DFT results

Task: estimate the r²SCAN result for orthorhombic TaNbCr4C4N2 in Imm2.
Answer: computed VBM–CBM gap 0.00 eV

Q: What does PET-OMat-S (machine-learned potential) give for rhombohedral In4AlN5 in R3m (-3% uniaxial strain along [1-100])?
A: The minimum optical phonon frequency ω_min at the Γ point (imaginary modes negative) is 52.80 1/cm.

Q: What does r²SCAN+rVV10 give for orthorhombic TiGe in Cmcm?
A: The average volume per atom is 17.8 A^3/atom.

Q: What does PBEsol give for half-Heusler MnCoTe (-1.5% uniaxial strain along [111])?
A: The computed VBM–CBM gap is 0.00 eV.

Q: What does r²SCAN+SOC give for orthorhombic Sr2Mg4Pt2SnPb in Amm2?
A: The formation enthalpy is -0.63 eV atom⁻¹.

Q: What does PBEsol give for tetragonal Si2C3 in I-4m2 (remark: without LO-TO splitting)?
A: The top zone-centre optical mode is 1009 1/cm.

Q: What does r²SCAN give for Ba2MgSe2I2 in I4/mmm?
A: The computed VBM–CBM gap is 2.33 eV.

Task: estimate the LDA (VWN) result for tetragonal Ta4TiW5 in P4/mmm.
Answer: DOS within ~0.2 eV of E_F 0.904 states/eV per atom

Task: estimate the PBEsol+DMFT result for LaNiCuSi in P63mc.
Answer: max. long-lived d moment (PM state) 0.052 Bohr magnetons, max. instantaneous d moment 0.972 Bohr magnetons and quasiparticle mass enhancement 1.096

Q: What does PBEsol give for orthorhombic NbCo2 in Immm?
A: The average volume per atom is 12.5 A^3/atom.
In experiments on NbCo2 (Fd-3m), the volume is 12.95 Å³/atom (diffraction).

Q: What does PET-OMat-S (machine-learned potential) give for tetragonal Cr2Zn in I4/mmm (remark: not the ground state; doubtful: the cell is unstable against strain in DFT)?
A: The stiffness matrix element C44 is 28.69 GPa, the Poisson's ratio from the Hill-averaged bulk and shear moduli is -0.337, the polycrystalline longitudinal elastic wave velocity v_l is 2.964 km s⁻¹, the polycrystalline transverse sound velocity is 2.345 km s⁻¹ and the Debye temperature (elastic) is 317.6 K.

Q: What does rVV10 give for tetragonal SnNI in P4/nmm (on the lattice of CeNI)?
A: The computed VBM–CBM gap is 0.00 eV.